Simulation summary

crystal, symmetry, experiment, method, remark, result
F6Na2U, P-3, -, r2SCAN+U, the magnetic order is undecided, highest magnetic moment on any atom 1.68 Bohr magnetons; μ_0M_s 0.00 T; energy advantage of parallel spin alignment over the best alternative arrangement 0.0 meV per magnetic atom
Be5MoNi4, P4/mmm, -, r²SCAN, -, highest magnetic moment on any atom 0.09 Bohr magnetons; μ_0M_s 0.03 T; absolute DOS spin polarization at EF 9 %; energy advantage of parallel spin alignment over the best alternative arrangement 1 meV per magnetic atom
GdPt7, Fm-3m, -, PBE, -, highest magnetic moment on any atom 6.91 Bohr magnetons; μ_0M_s 0.61 T; absolute DOS spin polarization at EF 1 %; energy advantage of parallel spin alignment over the best alternative arrangement 2 meV per magnetic atom
BeIr3Sr2, P6_3/mmc, -, r²SCAN, the magnetic order is undecided, highest magnetic moment on any atom 0.17 Bohr magnetons; μ_0M_s 0.05 T; absolute DOS spin polarization at EF 41 %; energy advantage of parallel spin alignment over the best alternative arrangement 0.0 meV per magnetic atom
LiGd2BeAl2, C2/m, -, r²SCAN, -, highest magnetic moment on any atom 7.40 Bohr magnetons; μ_0M_s 0.00 T; absolute DOS spin polarization at EF 0.0 %; energy advantage of parallel spin alignment over the best alternative arrangement -64 meV per magnetic atom
BiFeO3 (bismuth iron oxide), Pcca, "BiFeO3 (R3c): ordered moment 3.8 μB (for Fe, approximate), saturation magnetisation 0.0146 T (nanostructure, 300 K, weak ferromagnetism, nanocrystalline film, from hysteresis loop)", r2SCAN+rVV10, -, highest magnetic moment on any atom 3.49 Bohr magnetons; μ_0M_s 0.00 T; energy advantage of parallel spin alignment over the best alternative arrangement -238 meV per magnetic atom
MgZn2-type Be2Cr, -, -, PBE, -, highest magnetic moment on any atom 1.58 Bohr magnetons; μ_0M_s 0.00 T; energy advantage of parallel spin alignment over the best alternative arrangement -33 meV per magnetic atom
CsFeMgSSe2, Cmcm, -, r2SCAN+rVV10, -, highest magnetic moment on any atom 3.50 Bohr magnetons; μ_0M_s 0.00 T; energy advantage of parallel spin alignment over the best alternative arrangement -225 meV per magnetic atom
FeO3V, P6_3/mmc, "FeO3V (phase not stated): saturation moment per atom 0.03 μB (4.2 K, at 11 kG, weak net moment, vibrating coil magnetometer)", r2SCAN+rVV10, -, highest magnetic moment on any atom 3.84 Bohr magnetons; μ_0M_s 0.74 T; absolute DOS spin polarization at EF 75 %
hexagonal CsVCl3, P63/mmc, "ordered moment 1.97 μB (for V, neutron diffraction)", HSE06, -, highest magnetic moment on any atom 2.45 Bohr magnetons; μ_0M_s 0.00 T
Ca2CrO6Re, R-3, -, r2SCAN+rVV10, -, highest magnetic moment on any atom 2.20 Bohr magnetons; μ_0M_s 0.10 T; absolute DOS spin polarization at EF 100 %; energy advantage of parallel spin alignment over the best alternative arrangement -169.1 meV per magnetic atom
cubic perovskite MoO3Pb, -, -, r2SCAN+rVV10, -, highest magnetic moment on any atom 0.82 Bohr magnetons; μ_0M_s 0.00 T; absolute DOS spin polarization at EF 0.0 %; energy advantage of parallel spin alignment over the best alternative arrangement -135 meV per magnetic atom